Computed values

Compound, Symmetry, Case, Theory, Mean atomic volume [A^3/atom], measured
trigonal AlGa3N2As2, "P3m1, no. 156", at 4 GPa, PBEsol, 15.7, -
monoclinic Fr2Tl2I3Br, "Pm, no. 6", -, PBEsol, 47.1, -
orthorhombic barium zincate (BaZnO2), "Cmcm, no. 63", at 8 GPa, HSE06, 14.5, BaZnO2 (P3121) at ambient pressure: volume = 17.00 Å³/atom (diffraction)
tetragonal BaGa3Si, "I4mm, no. 107", -, PET-MAD-S 1.6 (machine-learned potential), 21.8, -